Simulation summary

| crystal | symmetry | system | observed | functional | remark | highest-frequency Γ mode without LO–TO splitting [cm^-1] |
|---|---|---|---|---|---|---|
| KNa4Br5 | R-3m | on the lattice of KNa4Cl5 | - | r2SCAN | without LO-TO splitting | 241 |
| Ga₄AlN₄As | I4̄m2 | under 10 GPa | - | r2SCAN | without LO-TO splitting | 716 |
| BiSbSeTe₂ | P2/m | under uniaxial strain of -1.5% in the [010] direction | - | PET-OMAD-S+D3(BJ) (machine-learned potential) | without LO-TO splitting | 167 |
| BaZn₂AgSi (barium zinc silver silicide) | I4mm | - | - | PET-OMAD-S (machine-learned potential) | without LO-TO splitting | 253 |
| V₄PdSi₅ (vanadium palladium silicide) | P4/mmm | - | - | PET-MAD-S 1.6 (machine-learned potential) | without LO-TO splitting | 350 |
| intermetallic Y₂LaCu | P4mm | - | - | PBEsol | without LO-TO splitting | 134 |
| BiSeBr | P6₃mc | (0001)-plane biaxial strain: +0.75% | BiSeBr (Pnma): highest zone-centre phonon = 180 cm⁻¹ (film, Raman) | HSE06+D3 | without LO-TO splitting | 189 |
| CsRbLi₄BiSb | Pmm2 | under 2 GPa | - | PET-OMat-S (machine-learned potential) | without LO-TO splitting | 404 |
| CaMg₅Sb₄ (calcium magnesium antimonide) | P3̄m1 | - | - | PBEsol | without LO-TO splitting | 248 |
| BaAuGa2Al | I-4m2 | - | - | HSE06 | without LO-TO splitting | 236 |
| intermetallic NbVTa₂ | Fm3̄m | - | - | PBEsol | without LO-TO splitting | 213 |
| Ru3NiSi2 | P-4m2 | - | - | PBEsol | without LO-TO splitting | 426 |
| Mg₂Sc₂MoWO₈ | C2/m | under 15 GPa | - | HISS | not the ground state; without LO-TO splitting | 740 |
| In₃SbTe₂ | Immm | in the unit cell of Sc₃SbTe₂ | - | r2SCAN | without LO-TO splitting | 170 |
| BaBe₂PAs | I4mm | - | - | PBEsol | without LO-TO splitting | 535 |
| KRhS2 | P-3m1 | - | - | rev-vdW-DF2 | without LO-TO splitting | 324 |
| intermetallic MoAu₃Zn₂ | P4/mmm | - | - | PET-OMat-S (machine-learned potential) | without LO-TO splitting | 179 |
| Ti₂ZnSi (titanium zinc silicide) | P4/mmm | - | - | PBEsol | without LO-TO splitting | 378 |
| MgO (magnesium oxide) | P4₂/mnm | - | MgO (rocksalt, Fm-3m): highest zone-centre phonon = 396.5 cm⁻¹ (single crystal, 295 K, infrared reflectance) | PET-OMat-S (machine-learned potential) | without LO-TO splitting | 596 |
| CuAu-type In₀.₅Ga₀.₅As | - | - | - | PET-OMat-S+D3(BJ) (machine-learned potential) | without LO-TO splitting | 239 |
| intermetallic Sc₃Ir₂Ga | P4/mmm | - | - | HSE06 | without LO-TO splitting | 327 |
| SiSSe | Ima2 | +2% biaxial strain in the (010) plane | - | rVV10 | doubtful: it relaxed to a cell whose proportions differ from the given one's by over 8%; without LO-TO splitting | 537 |
| antiperovskite Sc₃InN | Pm3̄m | - | - | r2SCAN | without LO-TO splitting | 476 |
| ordered Cd₀.₂₅Hg₀.₇₅Te | R3m | under 1.5 GPa | - | Stillinger-Weber (force field) | without LO-TO splitting | 204 |